Simulation summary

crystal; symmetry; case; method; remark; result; experiment
CrVTiN3; P3m1; -; SOGGA11; not the ground state; mean atomic volume 9.0 Å³ per atom; -
A15 V3Ge; Pm-3n; +3.6% shear strain between [110] and [001]; HSE; -; "D(E) averaged from about 0.2 eV below to about 0.2 eV above EF 0.876 states/eV per atom; strain-induced change in total energy 1.109 meV per atom; σ_shear 1.712 GPa"; -
C1 Cr2 La2 Si2; I4/mmm, #139; -; PET-OMat-S (machine-learned potential); -; B0 72 GPa; -
Au2 Bi2 Na1 Rb3; Pm, #6; -; r²SCAN; -; calculated energy band gap 0.85 eV; -
Ag5 Br1 F4; I4/m, #87; -; MS0; -; calculated Eg (direct) 0.560 eV; -
cubic double perovskite Sr2WCdO6; Fm-3m; -; HSE; -; calculated energy band gap 4.49 eV; -
Co1 Cu1 Pd1 Pt1; P4mm, #99; spins 120° spiral; GGA-PBEsol; -; mean nearest-neighbour distance 2.597 Å; -
rutile-type tantalum dioxide; -; -; r²SCAN; -; enthalpy of formation -2.81 eV per atom; -
Zr4TiNbN6; Amm2; -; GGA-PBEsol; -; D(E) averaged from about 0.4 eV below to about 0.4 eV above EF 0.337 states/eV per atom; -
C₇H₃F₂N; P2₁/m, #11; -; r2SCAN+D3(BJ); doubtful; cell parameter a 3.680 Å; -
cesium hexafluoroaurate (CsAuF₆); R3̄, #148; -; r2SCAN+rVV10+SOC; doubtful: this method may have relaxed the cell to another structure than the given one; average electron effective mass 2.50 m0; -
Ag2 Hg1 S2 Se2 Sn1; P1, #1; P1 order with 67% unlike pairs; r²SCAN; -; mean atomic volume 26.4 Å³ per atom; -
Al2 Nb1 O8 Ta1; Cm, #8; -1% biaxial strain in the (100) plane; HSE06@PBE; -; calculated energy band gap 5.73 eV; -
Hf1 In1 S2; R3̄m, #166; -; optB88-vdW; -; enthalpy of formation -1.40 eV per atom; -
Mg1 O3 Zn2; I4̄m2, #119; -; GW (G0W0 from PBE); -; calculated energy band gap 2.98 eV; Mg1 O3 Zn2 (alloy, P63mc): band gap 3.99 eV (film, optical transmission)
AgSn2Se3; Immm; -2% biaxial strain in the (001) plane; GGA-PBEsol; -; "D(E) averaged from about 0.2 eV below to about 0.2 eV above EF 0.329 states/eV per atom; strain-induced change in total energy 6.059 meV per atom; average in-plane stress (tensile positive) -2.049 GPa"; -
MnAgIn2Te4; I-42m; -; HSE; -; calculated energy band gap 0.00 eV; -
Fe4 Ni1 Pt1; P6/mmm, #191; -2% biaxial strain in the (0001) plane; GGA-PBEsol; doubtful; "MAE (positive for easy axis) -0.397 meV per atom; MAE per unit volume (positive for easy-axis anisotropy) -5.748 MJ/m³"; -
C₁₈H₁₄O₂Se₂; P1̄, #2; at 1 GPa; r2SCAN+D3(BJ); -; mean atomic volume 9.9 Å³ per atom; -
C10H6O6; C2/c; at 6 GPa; r2SCAN+D4; -; calculated energy band gap 2.14 eV; -
TiSnTaSe6; P3m1; -; HSE06+D3(BJ); -; mean atomic volume 21.7 Å³ per atom; -
Au1 Cu1 Pd4 Sn2; Pmmm, #47; -4.5% biaxial strain in the (001) plane, other dimensions held; PET-OMat-S (machine-learned potential); -; "strain-induced change in total energy 71.87 meV per atom; average in-plane stress (tensile positive) -17.66 GPa"; -
1T-chromium ditelluride; P3̄m1, #164; on the lattice of NbTe2; TPSS; -; "D(E) averaged from about 0.2 eV below to about 0.2 eV above EF 0.518 states/eV per atom; ⟨vF⟩ 4.501 10⁵ m/s; electron spin polarization in an energy window around EF 49.03 %; highest spin moment of any atom 2.810 Bohr magnetons"; -
As4 Ge1 Sn1 Zn2; Ama2, #40; -; MS-PBEl; doubtful: it includes the strain energy of another functional's geometry; enthalpy of formation -0.12 eV per atom; -
ZrAuSn; Pnma; -; r²SCAN; -; "cell parameter a 6.746 Å; length of lattice vector b 4.526 Å; c-axis lattice parameter 8.154 Å; crystallographic density Dx 10.86 g/cm3; mean nearest-neighbour distance 2.807 Å"; -
PuGe2; P6/mmm; -; r²SCAN; "not the ground state; doubtful: the cell isn't fully relaxed"; mean atomic volume 21.2 Å³ per atom; PuGe2 (I41/amd): volume 19.36 Å³/atom (diffraction)
tantalum phosphide (TaP); I4₁md, #109; +3% biaxial strain in the (100) plane, other dimensions held; vdW-DF-cx; -; "strain-induced change in total energy 38.75 meV per atom; average in-plane stress (tensile positive) 12.45 GPa"; -
Al5 Sb3 Te3; Pmm2, #25; +1% biaxial strain in the (001) plane; HSE; -; mean atomic volume 31.3 Å³ per atom; -
Cu4 N12 O1 Sb6; I4̄3m, #217; -; MACE-MPA-0 (machine-learned potential); -; mean atomic volume 15.9 Å³ per atom; -
Se; C2/c; -; HSEsol; -; calculated Eg (direct) 1.256 eV; Se (P3221): smallest direct gap 1.95 eV (at an unstated temperature)
Co1 In3; P4₂/mnm, #136; +0.75% uniaxial strain along [110]; PET-OMat-S (machine-learned potential); -; mean atomic volume 21.2 Å³ per atom; unstrained Co1 In3 (P42/mnm): volume 20.68 Å³/atom (diffraction)
C₆H₉N₅Pd; P1̄, #2; at 4 GPa; HSE06+D3(BJ); -; calculated Eg (direct) 4.375 eV; -